Simulation summary

Calculations on La2O2Te (I4/mmm) (temperature: 300) with r²SCAN yield a c-axis phonon thermal conductivity κph at T = 300 K (Boltzmann transport equation, r²SCAN meta-GGA) of 4.24 W/m·K.
Calculations on Cd3 Mg1 Se4 (No. 215) (temperature: 300) with r2SCAN+rVV10 yield a c-axis phonon thermal conductivity κph at T = 300 K (Boltzmann transport equation, r²SCAN meta-GGA) of 4.76 W/m·K.
With r²SCAN, we obtain for Hf1 O6 Si2 (No. 136) (temperature: 300, grain: 20) a c-axis phonon thermal conductivity κph at T = 300 K (Boltzmann transport equation, r²SCAN meta-GGA) of 8.69 W/m·K.
Calculations on Al2 Ge1 S1 (No. 122) (temperature: 300, grain: 20) with r2SCAN+rVV10 yield a c-axis phonon thermal conductivity κph at T = 300 K (Boltzmann transport equation, r²SCAN meta-GGA) of 17.98 W/m·K.
With r2SCAN+rVV10, we obtain for Cu1 In1 Mg2 S4 (No. 31) (temperature: 300, grain: 20) a c-axis phonon thermal conductivity κph at T = 300 K (Boltzmann transport equation, r²SCAN meta-GGA) of 6.53 W/m·K.
With r²SCAN, we obtain for Al1 Mg1 O4 Sc1 (No. 10) (temperature: 300) a c-axis phonon thermal conductivity κph at T = 300 K (Boltzmann transport equation, r²SCAN meta-GGA) of 11.40 W/m·K. In the lab, Al1 Mg1 O4 Sc1 (R-3m) shows a thermal conductivity of 4.2 W/(m K) (295 K, laser flash).
With r²SCAN, we obtain for Cd2AsI (I-42d) (temperature: 300) a c-axis phonon thermal conductivity κph at T = 300 K (Boltzmann transport equation, r²SCAN meta-GGA) of 0.62 W/m·K.
Calculations on Hg3 Mg1 S4 (No. 121) (temperature: 300) with r2SCAN+rVV10 yield a c-axis phonon thermal conductivity κph at T = 300 K (Boltzmann transport equation, r²SCAN meta-GGA) of 0.37 W/m·K.
With r²SCAN, we obtain for Zn2SnSiN4 (Pc) (temperature: 300) a c-axis phonon thermal conductivity κph at T = 300 K (Boltzmann transport equation, r²SCAN meta-GGA) of 35.63 W/m·K.
With r²SCAN, we obtain for Ag1 In1 Mg2 S4 (No. 8) a c-axis phonon thermal conductivity κph at T = 300 K (Boltzmann transport equation, r²SCAN meta-GGA) of 1.72 W/m·K.
With r2SCAN+rVV10, we obtain for chalcopyrite ZnSiP2 (I-42d) (temperature: 300, grain: 1) a c-axis phonon thermal conductivity κph at T = 300 K (Boltzmann transport equation, r²SCAN meta-GGA) of 28.66 W/m·K.
Calculations on naquite (FeSi) (temperature: 300) with r²SCAN yield a c-axis phonon thermal conductivity κph at T = 300 K (Boltzmann transport equation, r²SCAN meta-GGA) of 28.43 W/m·K. Measurements on it find a thermal conductivity of 10.1 W/(m K) (293 K).
With r²SCAN, we obtain for Al1 P1 Si1 (No. 160) a c-axis phonon thermal conductivity κph at T = 300 K (Boltzmann transport equation, r²SCAN meta-GGA) of 68.78 W/m·K.
With r²SCAN, we obtain for Ag1 Al1 Te4 Zn2 (No. 82) (temperature: 300) a c-axis phonon thermal conductivity κph at T = 300 K (Boltzmann transport equation, r²SCAN meta-GGA) of 4.09 W/m·K.
With r²SCAN, we obtain for SnGe2O6 (P42/mnm) (temperature: 300) a c-axis phonon thermal conductivity κph at T = 300 K (Boltzmann transport equation, r²SCAN meta-GGA) of 28.07 W/m·K.
With r²SCAN, we obtain for MgSnAsP (Cc) (temperature: 300) a c-axis phonon thermal conductivity κph at T = 300 K (Boltzmann transport equation, r²SCAN meta-GGA) of 14.97 W/m·K.